DFT results

- tetragonal TiCr2In (I4/mmm): r²SCAN density 6.84 g/cm³, energy above competing phases 15 meV/atom, cohesive energy 3.63 eV/atom, states at Fermi level 0.28 per eV per atom
- tetragonal Os2Si3 (P-4c2): r²SCAN volume 14.0 Å³ per atom; vs measured: volume 13.75 Å³/atom (diffraction)
- cubic Ta9Os15Al8 (F-43m): r²SCAN density 16.28 g/cm³, cohesive energy 7.53 eV/atom, states at Fermi level 0.029 per eV per atom
- La6Cr6O17 (C2): r²SCAN+U density 6.68 g/cm³, energy above competing phases 40 meV/atom
- CuFe3O5 (P-62m): r²SCAN+U magnetic moment 0.00 μB per atom
- δ3-MoN(20-21): r²SCAN surface energy 2.43 J/m²
- ScMgNi5 (R3): r²SCAN theoretical band gap 0.00 eV
- orthorhombic MnFeGeO4 (Pnma): r²SCAN+U+rVV10 volume 11.7 Å³ per atom